r²SCAN predicts that rock-salt HfN [Fm-3m] has an atomic volume of 11.5 Å3/atom. In the lab, HfN (Fm-3m) shows a volume of 11.53 Å³/atom (diffraction). r²SCAN predicts that PbCd₄Te₅ [C2/m, no. 12] has an atomic volume of 29.3 Å3/atom. MACE-MPA-0 (machine-learned potential) predicts that BaSrTi₂O₆ (BST50) [P4/mmm, no. 123] (uniaxial [110] strain of +1%) has an atomic volume of 12.7 Å3/atom. EAM (force field) predicts that TaCoAl [Cmmm, no. 65] (remark: doubtful: it relaxed to a cell whose proportions differ from the given one's by over 8%) has an atomic volume of 14.8 Å3/atom. r²SCAN+rVV10 gives beta-tungsten monoboride [Cmcm, no. 63] an atomic volume of 10.3 Å3/atom. Experimentally, WB (I41/amd) has a volume of 10.27 Å³/atom (diffraction). PET-OMAD-S (machine-learned potential) gives GeTiO₄ [P4̄2₁m, no. 113] ((001) plane strained biaxially by +1.6%) an atomic volume of 10.1 Å3/atom. PBE gives lonsdaleite (C) [P63/mmc] an atomic volume of 5.7 Å3/atom. Experimentally, C (P63/mmc) has a volume of 5.56 Å³/atom (diffraction). PBE gives BaPbRu₂O₆ [P4/nbm, no. 125] an atomic volume of 13.0 Å3/atom. LDA gives LuGa3 [Pm-3m] an atomic volume of 17.1 Å3/atom. Experiment gives it a volume of 18.11 Å³/atom (diffraction). PBEsol predicts that TaVS₅ [P2₁/m, no. 11] has an atomic volume of 25.7 Å3/atom. PBE+D3(BJ) predicts that Sn₂SSe₃ [Pm, no. 6] (uniaxial [001] strain of +1.6%) has an atomic volume of 24.8 Å3/atom. PBEsol gives MoRu2Al [Fm-3m] an atomic volume of 13.9 Å3/atom. PBE+D3(BJ) gives Hf2ZrS6 [C2/m] (-1.5% biaxial strain in the (001) plane) an atomic volume of 21.1 Å3/atom. PBE predicts that HgZnS₂ [P6₃mc, no. 186] has an atomic volume of 23.4 Å3/atom. r²SCAN gives Ba₂BiTaO₆ [P4/mmm, no. 123] an atomic volume of 15.9 Å3/atom. SevenNet-l3i5 (machine-learned potential) gives ReO3-type tungsten(VI) oxide (uniaxial [001] strain of -4.5%) an atomic volume of 13.8 Å3/atom. In the lab, unstrained WO3 (P21/c) shows a volume of 13.22 Å³/atom (diffraction). PBEsol predicts that Ba₂HfTe₄ [I4/mmm, no. 139] has an atomic volume of 37.0 Å3/atom. PBE+D3 gives spinel tin nitride an atomic volume of 13.9 Å3/atom. PBE+D3(BJ) gives NbO2 [R3m] an atomic volume of 12.3 Å3/atom. In experiments on NbO2 (I41/a), the volume is 11.59 Å³/atom (diffraction). PET-OMat-S (machine-learned potential) gives MnIrB2P2 [P1] (at 4 GPa) (remark: doubtful: this method may have relaxed the cell to another structure than the given one) an atomic volume of 11.1 Å3/atom. PET-MAD-S 1.6 (machine-learned potential) gives Ba₂ZrTiO₆ [P4/mmm, no. 123] (5 GPa) an atomic volume of 13.4 Å3/atom. PET-OMat-S (machine-learned potential) gives Fe₃CoPdAu [Amm2, no. 38] an atomic volume of 13.4 Å3/atom. SevenNet-l3i5 (machine-learned potential) gives AgIn [P4/mmm, no. 123] ((110) plane strained biaxially by +3%) (remark: doubtful: it relaxed to a cell whose proportions differ from the given one's by over 8%) an atomic volume of 21.6 Å3/atom. MACE-MPA-0 (machine-learned potential) gives Ga3AlN4 [P3m1] an atomic volume of 11.4 Å3/atom. Tersoff (force field) predicts that hexagonal-diamond germanium ((0001) plane strained biaxially by +1.5%) has an atomic volume of 23.2 Å3/atom. When unstrained Ge (Fd-3m) is measured, the volume is 22.64 Å³/atom (298 K, diffraction). SevenNet-l3i5 (machine-learned potential) gives PdNi₃GeSi₃ [Pm, no. 6] an atomic volume of 13.2 Å3/atom. r²SCAN+rVV10 gives Ge₃S₂Te [I4/mmm, no. 139] an atomic volume of 21.9 Å3/atom. EAM (force field) predicts that Zr2Ag [I4/mmm] (at 1.5 GPa) (remark: doubtful: it relaxed to a cell whose proportions differ from the given one's by over 8%) has an atomic volume of 21.1 Å3/atom. Experimentally, Zr2Ag (I4/mmm) at ambient pressure has a volume of 21.08 Å³/atom (diffraction). PBEsol predicts that Ga₅PAs₄ [R3m, no. 160] ((0001) plane strained biaxially by +0.5%) has an atomic volume of 22.3 Å3/atom. PET-OMat-S (machine-learned potential) gives Cu (copper) [Fm3̄m, no. 225] an atomic volume of 11.8 Å3/atom. Experimentally, Cu (Fm-3m) has a volume of 11.81 Å³/atom (diffraction). WC predicts that Pb₂ZrTaO₆ [P4/mmm, no. 123] ((001) plane strained biaxially by -0.75%) has an atomic volume of 13.7 Å3/atom. PET-OMAD-S (machine-learned potential) gives LiBiTi₂O₆ [R3, no. 146] ((0001) plane strained biaxially by +1.5%) an atomic volume of 11.5 Å3/atom.